A15 Nb3Sn (Pm-3n): theory against experiment

Bulk modulus. Calculations give 166 GPa with r2SCAN, Reuss's bound at 300 K, 163 GPa with BEEF-vdW, 179 GPa with PBE0, 183 GPa with revPBE+D3, 179 GPa with AM05, 178 GPa with PBEsol, 161 GPa with rVV10, 156 GPa with RPBE, 173 GPa with r2SCAN, 187 GPa with LDA, 141 GPa with PET-OMat, Reuss's bound at 300 K, on a structure that the potential relaxed and DFT didn't, 166 GPa with optB88-vdW, 164 GPa with PBE and 171 GPa with rev-vdW-DF2. Measurements give 160 GPa (300 K) and 165 GPa (A15, 35 K, adiabatic).

C11. Calculations give 232 GPa with PBEsol, 219 GPa with optB88-vdW, 241 GPa with PBE+D3, 225 GPa with rVV10, 244 GPa with LDA, 206 GPa with revPBE, 235 GPa with AM05, 219 GPa with BEEF-vdW, 214 GPa with PBE, 203 GPa with RPBE, 257 GPa with revPBE+D3, 189 GPa with PBE0, 228 GPa with rev-vdW-DF2 and 237 GPa with vdW-DF-cx. Experiment gives 253.8 GPa (single crystal, 300 K, ultrasonic velocity).

Band gap. Calculations give 0.00 eV with HSE12, 0.00 eV with r2SCAN+rVV10, 0.00 eV with r2SCAN-L, 0.00 eV with MS2, 0.00 eV with HSE06, 0.00 eV with r2SCAN+SOC, 0.00 eV with HSEsol, 0.00 eV with optB86b-vdW, 0.00 eV with PBE, 0.00 eV with TPSS, 0.00 eV with PBEsol, 0.00 eV with LDA, 0.00 eV with v2-sregTM and 0.00 eV with r2SCAN. Measurements give 0 eV (A15, a metal, no gap).

Lattice constant a. Calculations give 5.312 Å with optB88-vdW, 5.279 Å with HSE06, 5.353 Å with rVV10, 5.303 Å with r2SCAN, 5.341 Å with revPBE, 5.256 Å with PBEsol, 5.35 Å with RPBE, 5.28 Å with PBE0, 5.251 Å with AM05, 5.221 Å with LDA, 5.317 Å with PBE, 5.278 Å with r2SCAN0, 5.293 Å with SCAN and 5.283 Å with vdW-DF3-opt2. Experiment gives 5.295 Å (A15, single crystal, as-grown) and 5.293 Å (A15, 298 K, cubic, stoichiometric).

Superconducting temperature. Calculations give 33.7 K with isotropic Eliashberg theory in PBEsol, 22.9 K with anisotropic Eliashberg theory in r2SCAN, 32.1 K with anisotropic Eliashberg theory in PBEsol and 22.3 K with isotropic Eliashberg theory in r2SCAN. Experiment gives 18.1 K (zero field), 18.05 K (maximum reported value) and 18 K (zero field).

C12. Calculations give 175 GPa with PBE0, 132 GPa with RPBE, 146 GPa with revPBE+D3, 139 GPa with PBE, 144 GPa with vdW-DF3-opt2, 143 GPa with rev-vdW-DF2, 129 GPa with rVV10, 159 GPa with LDA, 144 GPa with optB86b-vdW, 135 GPa with BEEF-vdW, 151 GPa with AM05, 146 GPa with PBE+D3, 151 GPa with PBEsol and 147 GPa with vdW-DF-cx. Measurements give 112.4 GPa (single crystal, 300 K, ultrasonic velocity).